Simulation summary

In the lab, YPb3 (Pm-3m) shows a = 4.813 Å (experimental value quoted from Havinga et al. 1970). We ran PBE on YPb₃ (space group Pm3̄m) and found that its mass density is 10.04 g/cm³, its average nearest-neighbour interatomic distance is 3.464 Å, its unit cell dimension a is 4.899 Å and its average nearest-neighbor distance at the 12-coordinate Pb site is 3.464 Å.

When InGa₃O₆ (space group Cm) is calculated with PBEsol, the mass density is 5.986 g/cm³, the average nearest-neighbour interatomic distance is 1.881 Å, the unit cell dimension a is 11.46 Å, the lattice constant b is 3.175 Å, the c is 6.749 Å and the conventional unit-cell parameter β is 108.5 deg.